{"compound": "K₂NaP", "space_group": "Fm-3m, #225", "method": "DFT-LDA", "remark": "doubtful", "hole mass (harmonic mean over directions) [m_e]": 2.199}
{"compound": "Cu3AgIn", "space_group": "Cm", "method": "DFT-LDA", "density of states within about 0.2 eV of the Fermi level [states/eV per atom]": 0.274}
{"compound": "LiTiPdIn", "space_group": "F-43m", "method": "HSE06 hybrid DFT", "calculated band gap [eV]": 0.8}
{"compound": "SrO₄Cl₂", "space_group": "Ccce, #68", "method": "r2SCAN+D3(BJ)", "remark": "without LO-TO splitting", "top optical phonon [cm⁻¹]": 854}
{"compound": "AuK₅As₂", "space_group": "R-3m, #166", "method": "MACE-MPA-0+D3(BJ) (machine-learned potential)", "elastic constant C44 [GPa]": 3.92, "Poisson's ratio (Hill average)": 0.336, "longitudinal speed of sound in a polycrystal [km/s]": 3.009, "transverse speed of sound in a polycrystal [km/s]": 1.494, "elastic Debye temperature [K]": 160.5}
{"compound": "NbAlPb₂O₆", "space_group": "Fm-3m, #225", "method": "MACE-MPA-0 (machine-learned potential)", "energy of formation [eV per atom]": -2.2}
{"compound": "PtGeSi", "space_group": "P-62m, #189", "method": "r2SCAN meta-GGA", "remark": "doubtful: it relaxed to a cell whose proportions differ from the given one's by over 8%", "energy of formation [eV per atom]": -0.1}
{"compound": "Pt₂NaSe₃", "space_group": "R-3m, #166", "method": "r2SCANh", "calculated smallest direct gap [eV]": 1.337}
{"compound": "β-TaNO", "space_group": "P21/c", "system": "-2% biaxial strain in the (001) plane", "method": "GGA-PBEsol", "lowest optical phonon at the zone centre (negative if imaginary) [cm⁻¹]": 135.4, "mean electronic relative permittivity": 8.964, "long-wavelength refractive index (mean over directions)": 2.994}
{"compound": "CsCP", "space_group": "R3m, #160", "method": "PET-OMat-S (machine-learned potential)", "energy of formation [eV per atom]": 0.5}
{"compound": "In₃CuLa₄", "space_group": "Pmm2, #25", "method": "HSE06 hybrid DFT", "calculated band gap [eV]": 0.0}
{"compound": "Al₂GaIn₂As₅", "space_group": "R3m, #160", "method": "GGA-PBEsol", "energy of formation [eV per atom]": -0.3}
{"compound": "MoNbS₃Se", "space_group": "P3m1, #156", "system": "under uniaxial strain of +1.5% in the [11-20] direction", "method": "DFT-LDA", "density of states within about 0.2 eV of the Fermi level [states/eV per atom]": 0.461, "energy relative to the unstrained cell [meV/atom]": 2.033, "uniaxial stress, positive in tension [GPa]": 2.573}
{"compound": "InGaYLa", "space_group": "F-43m, #216", "method": "GGA-PBEsol", "energy of formation [eV per atom]": -0.5}
{"compound": "PdCu", "space_group": "R-3m", "method": "TM", "volume [Å³ per atom]": 13, "observed": "PdCu (Pm-3m): volume = 13.34 Å³/atom (diffraction)"}
{"compound": "ZrIrAuZn", "space_group": "I-4m2", "method": "BEEF-vdW", "volume [Å³ per atom]": 17}